Simulation summary

| Compound | Symmetry | System | Method | Remark | Mean atomic volume [Å³ per atom] | experimental value |
|---|---|---|---|---|---|---|
| C<sub>2</sub>CrMo<sub>2</sub> | R-3m, #166 | - | HSE06 hybrid DFT | - | 11.0 | - |
| AlAs<sub>4</sub>Ga<sub>6</sub>N<sub>3</sub> | Imm2, #44 | - | MACE-MPA-0 (machine-learned potential) | - | 17.9 | - |
| Au<sub>4</sub>GaMg<sub>3</sub> | P4/mmm, #123 | - | DFT (PBEsol) | - | 17.2 | - |
| B2 CuZr | - | - | WC | - | 16.8 | - |
| Co<sub>6</sub>MoNb | P-6m2, #187 | - | MACE-MPA-0 (machine-learned potential) | - | 11.9 | - |
| Ca<sub>2</sub>NbO<sub>4</sub> | I4/mmm, #139 | - | DFT (PBEsol) | - | 13.3 | - |
| NbNi<sub>2</sub> | Immm, #71 | - | r2SCAN meta-GGA | - | 12.8 | - |
| NiSe<sub>4</sub>W | P2/c, #13 | +0.75% strain applied along the [100] axis | SevenNet-l3i5 (machine-learned potential) | - | 19.3 | - |
| WSn2S2Se4 | P3m1 | at 3 GPa | DFT-LDA | - | 20.5 | - |
| C4H5F3O3 | P-1 | at 4.5 GPa | r²SCAN+D4 | - | 8.0 | C4H5F3O3 (P-1) at ambient pressure: volume 9.98 Å³/atom (100 K, diffraction) |
| Se<sub>3</sub>Sr<sub>4</sub> | R-3m, #166 | - | HSE06 hybrid DFT | - | 34.8 | - |
| Ag<sub>2</sub>Te<sub>3</sub> | Fdd2, #43 | - | r2SCAN meta-GGA | - | 31.1 | - |
| Ag<sub>3</sub>Pd<sub>12</sub>Sn | P4/mmm, #123 | - | MACE-MPA-0 (machine-learned potential) | - | 16.2 | - |
| Ga<sub>3</sub>InSe<sub>8</sub>Tl<sub>4</sub> | P3m1, #156 | (0001) in-plane biaxial strain of +0.5% | MACE-MPA-0+D3(BJ) (machine-learned potential) | - | 28.4 | - |
| V2WSiGe5 | P1 | - | HSE06 hybrid DFT | - | 14.2 | - |
| zincblende CoN | - | (110) in-plane biaxial strain of +1% | r2SCAN meta-GGA | - | 9.5 | - |
| Co<sub>6</sub>Cu<sub>2</sub>FeNi | Amm2, #38 | - | PET-OMat-S (machine-learned potential) | - | 11.1 | - |
| PbSrInSbO6 | F-43m | - | r2SCAN meta-GGA | - | 13.6 | - |
| Al<sub>6</sub>CuMo<sub>2</sub>Ni | Amm2, #38 | - | DFT (PBEsol) | - | 14.0 | - |
| In<sub>2</sub>MgSrZn<sub>2</sub> | P-3m1, #164 | - | r²SCAN+SOC | - | 23.7 | - |
| AlAs<sub>2</sub>Ga<sub>7</sub>Sb<sub>6</sub> | R3m, #160 | - | DFT (PBEsol) | - | 27.2 | - |
| GeNi<sub>3</sub>Se<sub>4</sub> | Amm2, #38 | - | DFT (PBEsol) | - | 19.4 | - |
| KMoO<sub>6</sub>Os | P312, #149 | - | DFT (PBEsol) | doubtful | 15.5 | - |
| Cu2AlBSe4 | I-4 | - | OFR2 | - | 19.0 | - |
| TeOCl4 | I4/m | - | r²SCAN+rVV10 | - | 23.5 | - |
| Cr<sub>2</sub>Ge<sub>2</sub>Th | I4/mmm, #139 | - | MACE-MPA-0 (machine-learned potential) | - | 18.3 | - |
| CdLi<sub>2</sub>SiTe<sub>4</sub> | I-42m, #121 | -2.25% strain applied along the [001] axis | PBEsol+D3 | - | 28.9 | - |
| zircon GdO<sub>4</sub>V | - | -0.8% strain applied along the [001] axis | r2SCAN meta-GGA | - | 13.7 | unstrained GdO4V (I41/amd): volume 13.86 Å³/atom (293 K, diffraction) |
| rock-salt ZnTe | Fm-3m | - | DFT (PBEsol) | - | 22.5 | ZnTe (F-43m): volume 28.22 Å³/atom (diffraction) |
| INiO<sub>6</sub>Rb | P312, #149 | under 1.5 GPa pressure | r2SCAN meta-GGA | - | 14.9 | - |
| rock-salt InP | Fm-3m | - | SevenNet-0 (machine-learned potential) | - | 21.2 | InP (F-43m): volume 25.41 Å³/atom (diffraction) |
| SiZr<sub>2</sub> | I4/mcm, #140 | +0.75% strain applied along the [001] axis | rMS-RPBEl | - | 19.5 | unstrained SiZr2 (I4/mcm): volume 19.29 Å³/atom (diffraction) |